DFT results

We ran MACE-MPA-0 (machine-learned potential) on CO2 in Ima2 (+2% biaxial strain in the (010) plane, other dimensions held) and found that its energy relative to the unstrained structure is 8.670 meV/atom and its half-trace of the in-plane stress tensor (compression negative) is 6.906 GPa.
When MgLu2O4 in I4/mmm, #139 (at 3 GPa) is calculated with DFT-PBE (remark: doubtful; without LO-TO splitting), the highest phonon wavenumber at q = 0 (without LO–TO splitting) is 878 cm^-1.
When BaSrRu2O6 in Imm2 is calculated with AM05, the magnetic moment per atom is 0.2 μ_B/atom.
When MgZnO2 in P-6m2 (-1.5% biaxial strain in the (10-10) plane) is calculated with DFT-PBEsol (remark: without LO-TO splitting), the highest phonon wavenumber at q = 0 (without LO–TO splitting) is 511 cm^-1.
When ordered TlGaS0.75Se1.25 in P3m1, #156 (ε_biax = +2% in the (0001) plane) is calculated with r2SCAN+D3(BJ) (remark: doubtful: so small a gap may close between the k-points), the computed band gap is 0.0 eV.
When GeSiO4 in P-6m2 (at 8 GPa) is calculated with LAK, the average electron effective mass is 0.56 m_0.
We ran DFT-PBE on barium iron tantalate in P4/mmm, #123 and found that its D(E) averaged from about 0.2 eV below to about 0.2 eV above EF is 0.246 states/eV per atom, its spin polarization near the Fermi level is -51.43 % and its maximum site-projected spin moment is 3.402 μB.
We ran DFT (LDA) on Na4AsBr in I4/mmm (-3% biaxial strain in the (001) plane) and found that its lowest optical phonon frequency at Γ (imaginary shown as negative) is -31.44 cm^-1.
When ordered Be5Zn0.5Cd0.5O6 in P1, #1 (ε_biax = +1% in the (010) plane) is calculated with DFT-PBE, the largest Be–ligand distance in the first coordination shell is 1.866 Å and the relative change in the (010) interplanar spacing is -0.735 %.
We ran DFT-PBE on ordered PtGe0.25Si0.75 in Pm, #6 ((001)-plane biaxial strain: +1%, cell clamped out of plane) and found that its D(E) averaged from about 0.2 eV below to about 0.2 eV above EF is 0.254 states/eV per atom, its energy relative to the unstrained structure is 3.404 meV/atom and its half-trace of the in-plane stress tensor (compression negative) is 3.384 GPa.
When Ta2NbVO10 in Pm is calculated with DFT-r2SCAN, the lattice constant a is 3.922 Å, the unit cell dimension b is 3.780 Å, the lattice constant c is 12.70 Å, the mass per unit volume is 5.870 g/cc, the mean NN distance is 1.834 Å and the interaxial angle β in the conventional cell is 90.00 degrees.
We ran DFT-PBEsol on ordered Ta0.5Nb0.5VO5 in Pm, #6 (ε_biax = +2.4% in the (100) plane) (remark: without LO-TO splitting) and found that its highest phonon wavenumber at q = 0 (without LO–TO splitting) is 941 cm^-1.
We ran GW (G₀W₀@PBE) on InAlO3 in P63/mmc, #194 (ε_biax = +2% in the (10-10) plane) and found that its computed band gap is 3.6 eV.
When zinc-blende ZnSe (ε_biax = +1% in the (001) plane) is calculated with DFT-PBE, the computed band gap is 1.1 eV. In the lab, unstrained ZnSe (F-43m) shows a band gap of 2.71 eV (298 K).
When ordered In0.5Ga0.5P in P-4m2, #115 (using the InGaAs2 cell parameters) is calculated with DFT-r2SCAN, the computed band gap is 0.7 eV. In the lab, unstrained In0.5Ga0.5P (alloy, F-43m) shows a band gap of 1.9 eV (298 K, direct, random alloy (disordered Ga/In)).
When trigonal tellurium in P3121, #152 (ε_biax = -0.8% in the (0001) plane) is calculated with r2SCAN+D3(BJ), the lowest optical phonon frequency at Γ (imaginary shown as negative) is 89.13 cm^-1.
We ran vdW-DF-C09 on KLaZrNbO6 in F-43m and found that its volume is 13 Å3/atom.
We ran rVV10 on ScCl3 in R-3 and found that its volume is 26 Å3/atom. Experimentally, ScCl3 (R-3) has a volume of 26.11 Å³/atom (293 K, diffraction).
We ran r2SCAN+rVV10 on 1T-hafnium ditelluride and found that its D(E) averaged from about 0.2 eV below to about 0.2 eV above EF is 0.161 states/eV per atom and its average vF is 3.637 10⁵ m/s.
We ran PET-MAD-S 1.6 (machine-learned potential) on MoGa in Cmcm and found that its volume is 15 Å3/atom.
When PbSi5C6 in P3m1, #156 is calculated with GFN1-xTB (tight binding), the volume is 12 Å3/atom.
When HgBa2CoO4 in P4/mmm (+0.75% uniaxial strain along [100]) is calculated with DFT-PBEsol, the magnetic moment per atom is 0.2 μ_B/atom.
We ran DFT-PBE on hafnium germanate in P-421m, #113 and found that its elastic modulus C13 is 139.5 GPa, its elastic modulus C33 is 448.1 GPa, its elastic modulus C44 is 110.8 GPa, its Poisson's ratio (Voigt–Reuss–Hill average) is 0.269, its vL (polycrystal) is 6.699 km s⁻¹ and its transverse sound velocity vt of the polycrystalline aggregate is 3.763 km s⁻¹.
When PtS2 in P-3m1 is calculated with PBE+D3(BJ) (remark: without LO-TO splitting), the highest phonon wavenumber at q = 0 (without LO–TO splitting) is 331 cm^-1. As measured, PtS2 (P-3m1) has a highest zone-centre phonon of 343 cm⁻¹ (film, Raman).